Computed values

r2SCAN run on orthorhombic ordered TaW0.5Mo0.5P2 in Pmm2, +0.5% uniaxial strain parallel to [100] finished: V/N = 15.1 Å³ per atom
RPBE+D3 run on trigonal Cu2CdSnO4 in P-3m1 finished: total magnetic moment per atom = 0.00 μB per atom
GW (G₀W₀@LDA) run on t-hafnium(IV) oxide, (001) plane strained biaxially by +1.5%, remaining dimensions unchanged finished: calculated band gap = 6.31 eV [measured: unstrained HfO2 (phase not stated): band gap = 5.6 eV]
r2SCAN run on hexagonal tin(IV) oxide (SnO2) in P6_3/mmc finished: unit-cell parameter a = 6.253 angstrom, lattice parameter c = 10.20 angstrom, density = 2.898 g/cm³, mean nearest-neighbour distance = 1.914 angstrom, shortest Sn–X distance (X any atom) = 1.914 angstrom [measured: SnO2 (tetragonal, hexagonal or orthorhombic): density = 6.95 g/cm³]
r2SCAN run on orthorhombic ordered TiSn0.5Si0.5O4 in Pmmm finished: calculated band gap = 1.73 eV
LDA run on orthorhombic Sr3NbRu2O9 in Cmmm, +2% (001) biaxial strain finished: electronic density of states near the Fermi level (within about 0.4 eV) = 0.480 states/eV per atom, spin polarization ratio near the Fermi energy = -4.07 %, max. atomic spin moment ms = 0.160 μ_B
LDA run on orthorhombic ordered NiSi0.25Ge0.75 in Pmn2_1, -1.5% uniaxial strain parallel to [001] (remark: doubtful) finished: total energy per atom referenced to zero strain = 1.155 meV per atom
PET-OMAD-S (machine-learned potential) run on orthorhombic Ru3Pt in Imm2, +1.5% (001) biaxial strain finished: V/N = 14.0 Å³ per atom
AM05 run on L12 Cu3Ag in Pm-3m (remark: doubtful) finished: mean Fermi speed = 8.846 10⁵ m/s
PET-OMat-S (machine-learned potential) run on orthorhombic ordered Cd0.375Hg0.375Zn0.25Se in Cmm2, +0.8% (001) biaxial strain (remark: without LO-TO splitting) finished: highest-frequency Γ mode without LO–TO splitting = 193 cm-1
r2SCAN run on trigonal InGaNAs in P3m1 finished: electronic density of states near the Fermi level (within about 0.2 eV) = 0.081 states/eV per atom
PBEsol run on rutile GeO2 in P42/mnm (remark: without LO-TO splitting) finished: highest-frequency Γ mode without LO–TO splitting = 817 cm-1 [measured: highest zone-centre phonon = 870 cm⁻¹ (rutile, single crystal, nonpolarized backscattering Raman)]
PBEsol run on sphalerite (zinc monosulfide), +1% (111) biaxial strain finished: total energy per atom referenced to zero strain = 1.797 meV per atom, average in-plane normal stress (+ tensile, − compressive) = 1.558 GPa
PBE run on trigonal ordered PbSe0.5Te0.5 in P3m1 finished: calculated band gap = 1.11 eV [measured: PbSe0.5Te0.5 (alloy, Fm-3m): band gap = 0.3 eV (300 K, optical gap)]
r2SCAN run on monoclinic NaVPO5 in C2/c, opposite spins on successive (001) layers finished: max. atomic spin moment ms = 0.987 μ_B, total energy referenced to the ferromagnetically initialised calculation = 11.65 meV per V atom
PBEsol run on orthorhombic W3Re in Immm, +3% uniaxial strain parallel to [001] finished: longest Re bond length in the first coordination shell = 2.788 angstrom, mean transverse normal strain = -0.820 %